With DFT-r2SCAN, we obtain for PbCdTi2O6 (R-3) a formation energy from the elements of -2.5 eV per atom.
With r2SCAN+rVV10, we obtain for cubic BaSnO3 (Pm-3m) an average volume per atom of 14 Å³/atom. As measured, BaSnO3 (Pm-3m) has a volume of 13.87 Å³/atom (diffraction).
Calculations on NaAlTi₂O₆ (Pm, monoclinic) with the learned potential PET-MAD, at its own relaxed structure and not DFT's yield a V_0 (MLIP-relaxed structure) of 10.32 Å³/atom, a formation energy ΔE_f with structures relaxed and evaluated by a machine-learned interatomic potential of -3.089 eV per atom and a ML-potential decomposition energy (negative if stable, all structures relaxed with the same potential) of 67 meV/atom.
Calculations on Ce₄Co₃Ir₇B₄ (R3̄m, rhombohedral) with DFT-r2SCAN yield a magnetic moment per atom of 0.0 μB/atom.
Calculations on AlPS (P2₁3, cubic) with DFT-PBE yield a magnetic moment per atom of 0.0 μB/atom.
Calculations on Ra₂BaTeO₆ (Fm3̄m, cubic) with DFT-HSE06 yield a calculated energy band gap of 5.0 eV.
Calculations on GeV₂O₆ (Pnnm, orthorhombic) with DFT-r2SCAN yield a formation energy from the elements of -2.3 eV per atom.
Calculations on Sr₂PI₂ (C2/m, monoclinic) with r2SCAN+rVV10 yield a magnetic moment per atom of 0.0 μB/atom.
Calculations on Cs₂NbHO₃ (I4mm, tetragonal) with DFT-HSE06 yield a calculated energy band gap of 2.5 eV.
Calculations on cubic perovskite rubidium strontium fluoride with DFT-r2SCAN yield a formation energy from the elements of -3.6 eV per atom.
With DFT-r2SCAN, we obtain for GeSi₂P₄ (I4̄, tetragonal) a formation energy from the elements of -0.1 eV per atom.
With r2SCAN+U, we obtain for U₈O₁₉ (P6₃/mcm, hexagonal) a modulus of elasticity in shear of 44 GPa and a Young's modulus of 120 GPa.
Calculations on KNi₂NbO₆ (P312, trigonal) with DFT-HSE06 yield a calculated min. direct gap of 2.82 eV.
With DFT-HSE06, we obtain for CsSbSe₂ (C2/c, monoclinic) a calculated min. direct gap of 2.22 eV.
With r2SCANh, we obtain for LaScSe₃ (Cmcm, orthorhombic) a formation energy from the elements of -2.2 eV per atom.
Calculations on LiBe₃AlO₅ (P6₃mc, hexagonal) with DFT-HSE06 yield a calculated min. direct gap of 9.15 eV.